Ca2Os2Al2B [I4/mmm] / r2SCAN / volume 19.5 Å^3/atom
ScNbPt2Sn2 [I-42d] / r2SCAN / net magnetic moment μ 0.00 μ_B/atom
Cd2PdI6 [F222] / PBE / calculated direct band gap 1.32 eV
silver vanadium trioxide [Pbcm] / PBE / volume 20.9 Å^3/atom; vs expt.: AgVO3 (C2/c): volume 14.08 Å³/atom (diffraction)